First-principles data

Within rev-vdW-DF2, CdPSe3 [R-3] (+2% biaxial strain in the (0001) plane, other dimensions held) is found to have a calculated smallest direct gap of 1.091 eV.
Within LDA, Ta₂O₅ [I4/mmm] (at 1.5 GPa) is found to have a calculated smallest direct gap of 1.357 eV. When Ta2O5 (Amm2) at ambient pressure is measured, the band gap is 4.0 eV (powder, diffuse reflectance).
ordered AlP₀.₇₅As₀.₂₅ [R3m] (+1% uniaxial strain along [11-20]) was studied in r²SCAN+D4, where its calculated smallest direct gap equals 2.555 eV.
Within HSE06@PBE, MgS [P6₃mc] (+3% biaxial strain in the (0001) plane) is found to have a calculated smallest direct gap of 4.075 eV.
Within HSE06@PBE, SnSi7C8 [Cm] (+1.5% shear strain between [001] and [010]) is found to have a calculated smallest direct gap of 2.617 eV.
ordered W₀.₅Mo₀.₅S₀.₅Se₁.₅ [P3m1] (-3% biaxial strain in the (0001) plane) was studied in HSE06@PBE, where its calculated smallest direct gap equals 2.104 eV.
Within PBE, quartz-type GaAsO₄ (+3% biaxial strain in the (11-20) plane, other dimensions held) is found to have a calculated smallest direct gap of 2.995 eV.
Within PBEsol0, hexagonal BiK₃ [P6₃/mmc] is found to have a calculated smallest direct gap of 1.170 eV.
SnPbBa₂O₆ [Fm3̄m] (at 6 GPa) was studied in SCAN, where its calculated smallest direct gap equals 0.210 eV.
CdH2O2 [P-3m1] (+4.5% uniaxial strain along [11-20]) was studied in GW (G₀W₀@PBE), where its calculated smallest direct gap equals 3.798 eV.
Bi₄PO₄Cl [C2/m] was studied in PBEsol, where its calculated smallest direct gap equals 0.247 eV.
Within PBE0@PBE, hexagonal ZnSe is found to have a calculated smallest direct gap of 3.124 eV. Measurements on ZnSe (P63mc) find a band gap of 2.8 eV (wurtzite).
ordered CaZr₀.₅Ti₀.₅O₃ [I4/m] (on the lattice of Sr2ZrTiO6) was studied in PBEsol, where its calculated smallest direct gap equals 2.763 eV.
Al₂InP₃ [P3m1] (-1% uniaxial strain along [1-100]) was studied in HSE06@PBE, where its calculated smallest direct gap equals 2.510 eV.
Within PBEsol, ZnCdMgO₃ [P3m1] is found to have a calculated smallest direct gap of 1.041 eV.
ordered Tl₃Si₀.₅Ge₀.₅F₇ [Cmmm] was studied in BLYP, where its calculated smallest direct gap equals 3.639 eV.